Computed values

TiPt2S2Se4 (P3m1), at 0.5 GPa | r2SCAN+D3(BJ) | volume 20.4 Å³ per atom
SnMo2S2Se4 (P3m1, trigonal) | rev-vdW-DF2 | volume 21.1 Å³ per atom
LiCa2AgCl6 (R3, rhombohedral), at p = 0.5 GPa | DFT (PBEsol) | volume 23.4 Å³ per atom
InV4NiSe8 (F-43m, cubic) | r2SCAN meta-GGA (remark: doubtful) | volume 21.1 Å³ per atom
ordered InP0.875Sb0.125 (P-4m2, tetragonal) | GFN1-xTB (tight binding) | volume 27.4 Å³ per atom
Sc5Co4Sn (P4/mmm, tetragonal) | DFT (PBEsol) | volume 16.0 Å³ per atom
rhombohedral aluminum carbide | HSE06 hybrid DFT | volume 11.4 Å³ per atom [experimental value: volume 11.42 Å³/atom (diffraction)]
ε-bismuth(III) oxide (Pccn, orthorhombic) | r2SCAN meta-GGA | volume 18.1 Å³ per atom [experimental value: volume 17.62 Å³/atom (293 K, diffraction)]
CoCr2Se4 (C2/m, monoclinic) | DFT (PBEsol) | volume 17.2 Å³ per atom
NiCu3Al (I4mm, tetragonal) | DFT (PBEsol) | volume 11.6 Å³ per atom
Sr2ScFe3O9 (P-3m1) | CHGNet 0.3.0 (machine-learned potential) | volume 11.7 Å³ per atom
BaSrAl4Se4Te4 (C222, orthorhombic) | r2SCAN meta-GGA | volume 32.0 Å³ per atom
ScInAl2N4 (Cmmm, orthorhombic), at p = 6 GPa | r2SCAN meta-GGA | volume 10.1 Å³ per atom
C14H8Se2 (P2_1/c, monoclinic) | r2SCAN+D4 | volume 11.6 Å³ per atom [experimental value: volume 12.07 Å³/atom (298 K, diffraction)]
Hf2Sn (P6_3/mmc, hexagonal) | HSE06 hybrid DFT | volume 21.4 Å³ per atom
ordered YAs0.5Sb0.5 (P-3m1, trigonal) | r2SCAN meta-GGA | volume 27.7 Å³ per atom
Pt5Ag (P4/mmm, tetragonal) | HSE06 hybrid DFT | volume 15.5 Å³ per atom
Ta5Mo3 (P4/mmm) | r2SCAN meta-GGA | volume 17.0 Å³ per atom
Al3PAs2 (I-4m2) | GFN1-xTB (tight binding) | volume 21.5 Å³ per atom
CoPt2Ni3Si6 (P4mm) | SG4 | volume 12.3 Å³ per atom
ordered Zn0.5Cd0.5Se2 (P2_1/c, monoclinic) | r2SCAN meta-GGA | volume 22.8 Å³ per atom
NaNdO2 (R-3m, rhombohedral) | MACE-MPA-0 (machine-learned potential) | volume 15.9 Å³ per atom
ZrCrCu (P4/nmm, tetragonal) | DFT (PBEsol) (remark: not the ground state; doubtful) | volume 14.9 Å³ per atom
Mg4Mo2N (I4/mmm, tetragonal) | PET-OMat-S (machine-learned potential) | volume 17.8 Å³ per atom